When CsSbSe2 (P21/c, monoclinic) is calculated with r2SCAN+D3, the heat of formation is -0.84 eV atom⁻¹.
Experiment gives Pd2Si (P-62m) a formation enthalpy of -240.2 kJ/mol. We ran r²SCAN on Pd2Si (P-62m) and found that its heat of formation is -0.68 eV atom⁻¹.
We ran PBE+D3 on alpha-AgGaO2 and found that its elastic tensor component C33 is 413 GPa, its elastic tensor component C44 is 14.3 GPa and its elastic tensor component C66 is 75.6 GPa.
In experiments on InBr (Cmcm), a = 4.46, b = 12.39, c = 4.73 Å (diffraction, on the paper's own axes). When InBr (Cmcm, orthorhombic) is calculated with GGA-PBEsol, the lattice parameter a is 4.472 Å, the lattice constant b is 12.033 Å and the lattice parameter c is 4.497 Å.
Experimentally, GaAsO4 (P3121) has a = 4.986, c = 11.375 Å (173 K, diffraction). We ran PBE+D3 on alpha-GaAsO4 and found that its lattice parameter a is 5.003 Å and its lattice parameter c is 11.533 Å.
As measured, MgI2 (P-3m1) has a = 4.148, c = 6.894 Å (hexagonal). We ran r²SCAN on CdI2-type MgI2 and found that its lattice parameter a is 4.186 Å and its lattice parameter c is 7.170 Å.
As measured, ZrW2O8 (P213) has a bulk modulus of 74.5 GPa (alpha, cubic, 300 K, resonant ultrasound). We ran r2SCAN+rVV10 on α-ZrW2O8 and found that its compression modulus is 101 GPa.
Experimentally, ZnO (P63mc) has a highest zone-centre phonon of 551.7 cm⁻¹ (single crystal, 10 K, inelastic neutron scattering). When zincite (ZnO) is calculated with HSE (remark: without LO-TO splitting), the highest optical phonon frequency at Γ is 550 cm⁻¹.